Ti-Rh-Cu compound Ti2RhCu (P4mm) by PBE → average vF 2.599 10⁵ m/s
CaMg2Sb2 (P-3m1), -1.5% biaxial strain in the (0001) plane, other dimensions held by mBJ → harmonic mean of the directional hole effective masses 0.280 m₀
zinc-blende Si0.5Ge0.5, -1.6% isotropic strain within the (001) plane by PET-OMat-S (machine-learned potential) (remark: without LO-TO splitting) → top zone-centre optical mode 409 cm^-1; vs experiment: Si0.5Ge0.5 (diamond-type random alloy, Fd-3m): highest zone-centre phonon 490 cm⁻¹ (film, 300 K, Raman scattering)
WC-type NbN (P-6m2) by PBEsol (remark: without LO-TO splitting) → top zone-centre optical mode 548 cm^-1
InGaAlP3 (P3m1), +0.8% uniaxial strain along [0001] by HSE06@PBE → calculated min. direct gap 1.931 eV
titanium hydride (TiH2) (I4/mmm), using the HfH2 cell parameters by PBEsol → single-crystal elastic constant C13 28.25 GPa, single-crystal elastic constant C33 115.8 GPa, single-crystal elastic constant C44 31.08 GPa, νH 0.249, polycrystalline longitudinal sound velocity 5.898 km/s, isotropic aggregate VS 3.410 km/s
antifluorite K2Te, ε_[001] = -1%, uniaxial by r2SCAN → density 2.503 g/cm3, average distance from each atom to its closest neighbor 3.539 Å, minimum distance from K to its nearest neighbors 3.539 Å, distance from potassium to the furthest atom in its first coordination sphere 3.539 Å, average strain perpendicular to the loading direction 0.281 %; vs experiment: unstrained K2Te (fluorite, Fm-3m): density 2.51 g/cm³ (X-ray)
yttrium nickel antimonide (YNiSb) (F-43m), +1.2% isotropic strain within the (001) plane by PET-OMAD-S (machine-learned potential) → lattice thermal conductivity (κxx + κyy + κzz)/3 at room temperature 7.261 W/(m·K), in-plane (⊥ c) lattice thermal conductivity at room temperature 7.036 W/(m·K), lattice thermal conductivity parallel to c (300 K) 7.709 W/(m·K), κl,avg (300 K, no isotope scattering) 7.415 W/(m·K); vs experiment: unstrained YNiSb (F-43m): thermal conductivity 2.3 W/(m K) (300 K, lattice part)
cubic Mg2Ge by PET-OMAD-S (machine-learned potential) → G_VRH 35.30 GPa, aggregate Young's modulus Y (VRH) 85.25 GPa, single-crystal elastic constant C11 95.55 GPa, single-crystal elastic constant C12 25.04 GPa, single-crystal elastic constant C44 35.34 GPa, νH 0.207; vs experiment: shear modulus 46.8 GPa (Voigt average from measured stiffnesses), C11 117.9 GPa, C12 23 GPa (sound velocities), C44 47 GPa (single crystal, 298 K, adiabatic)
rock-salt ScAs by r2SCAN → DOS within ~0.2 eV of EF 0.108 states/eV per atom, Drude ħω_p (rms average over x, y and z) 2.598 eV, directionally averaged resistivity–mean free path product 52.50 10⁻¹⁶ Ω m²
NbMoSiC (P-6m2) by SevenNet-0 (machine-learned potential) → incompressibility 233 GPa
molybdenum niobium silicide (MoNbSi) (P3m1), using the TaNbSi cell parameters by PBEsol → ρ(300 K) 41 μΩ cm
vacancy-ordered double perovskite Cs2TiCl6, +0.8% isotropic strain within the (001) plane by r2SCAN → calculated min. direct gap 2.597 eV
Ti2Pt2GeSi (P-4m2) by WC (remark: doubtful) → effective mass of electrons 0.55 m₀
L10 CuPd (P4/mmm) by MEAM (force field) → average volume per atom 13 Å3/atom; vs experiment: CuPd (Pm-3m): volume 13.34 Å³/atom (diffraction)
tantalum tungsten molybdenum carbide (TaW2MoC4) (Pmm2) by PBEsol → a-axis lattice constant 2.920 Å, cell parameter along the b axis 5.669 Å, unit-cell edge length c 5.071 Å, density 13.70 g/cm3, average distance from each atom to its closest neighbor 2.179 Å
zinc telluride (ZnTe), ε_[111] = +1%, uniaxial by HSE06 → calculated min. direct gap 2.220 eV; vs experiment: unstrained ZnTe (F-43m): band gap 2.39 eV (2 K)
brucite-type H2CdO2, +1% isotropic strain within the (0001) plane by PBE+D3(BJ) → G_VRH 23.52 GPa, aggregate Young's modulus Y (VRH) 60.42 GPa, single-crystal elastic constant C11 107.8 GPa, single-crystal elastic constant C12 50.60 GPa, single-crystal elastic constant C13 22.27 GPa
C (R-3m), -4.5% biaxial strain in the (0001) plane by LDA → average volume per atom 8 Å3/atom; vs experiment: unstrained C (Fd-3m): volume 5.67 Å³/atom (303 K, diffraction)
bcc Ba, uniaxially strained by +2.4% along [111], zero transverse strain by PBEsol → DOS within ~0.2 eV of EF 1.237 states/eV per atom, average vF 3.855 10⁵ m/s, Drude ħω_p (rms average over x, y and z) 2.931 eV, Drude plasma frequency for light polarized in the basal plane 2.901 eV, c-axis Drude plasma frequency 2.991 eV, directionally averaged resistivity–mean free path product 23.86 10⁻¹⁶ Ω m²
fluorite-type AuGa2, uniaxially strained by +2.4% along [001], zero transverse strain by r2SCAN → ρλ perpendicular to the c-axis 10.70 10⁻¹⁶ Ω m², out-of-plane (c-axis) ρλ product 9.818 10⁻¹⁶ Ω m², ΔE vs. the undeformed cell 2.929 meV atom⁻¹, uniaxial stress (+ tensile, − compressive) 2.159 GPa
B1 KBr, at p = 3 GPa by PBEsol → G_VRH 10.17 GPa, aggregate Young's modulus Y (VRH) 27.35 GPa, single-crystal elastic constant C11 72.15 GPa, single-crystal elastic constant C12 7.91 GPa, single-crystal elastic constant C44 3.48 GPa; vs experiment: KBr (Fm-3m) at ambient pressure: shear modulus 7.9 GPa (298 K, Hill average of single-crystal elastic constants, ultrasonic), Young's modulus 27 GPa, C12 5.8 GPa (adiabatic); KBr (NaCl structure, Fm-3m) at ambient pressure: C44 5.07 GPa (single crystal, 298 K, adiabatic, ultrasonic); KBr (NaCl type, Fm-3m) at ambient pressure: C11 34.68 GPa (single crystal, 298 K, adiabatic)
MgCdS2 (P3m1), +3% uniaxial strain along [0001] by GW (G₀W₀@PBE) → calculated min. direct gap 3.054 eV
rock-salt SrTe (Fm-3m), +2.4% isotropic strain within the (110) plane by LDA (remark: doubtful) → effective mass of electrons 0.30 m₀
tantalum niobium silicide (TaNbSi) (P3m1) by MACE-MPA-0 (machine-learned potential) (remark: without LO-TO splitting) → top zone-centre optical mode 304 cm^-1
iron zirconium silicide (Fe2ZrSi2) (I4/mmm) by PBEsol → incompressibility 198 GPa
niccolite (NiAs) by LDA → DOS within ~0.2 eV of EF 0.540 states/eV per atom, average vF 5.917 10⁵ m/s
titanium aluminum boride (Ti2AlB) (P6_3/mmc) by MACE-MPA-0 (machine-learned potential) → single-crystal elastic constant C44 79.92 GPa, νH 0.300, polycrystalline longitudinal sound velocity 6.913 km/s, isotropic aggregate VS 3.694 km/s, θD^el 502.3 K
Ti-Nb-Cu compound TiNbCu2 (Pmmm) by PET-OMat-S (machine-learned potential) → average volume per atom 15 Å3/atom
ordered Ge0.75Si0.25 (P3m1), -3% isotropic strain within the (0001) plane by PET-OMat-S+D3(BJ) (machine-learned potential) → average volume per atom 21 Å3/atom
Ir-Sn compound IrSn2 (Fm-3m) by PET-OMAD-S (machine-learned potential) → polycrystalline longitudinal sound velocity 3.847 km/s, isotropic aggregate VS 1.761 km/s, θD^el 213.4 K
L12 TaCo3 by PBEsol → ρ(300 K) 12 μΩ cm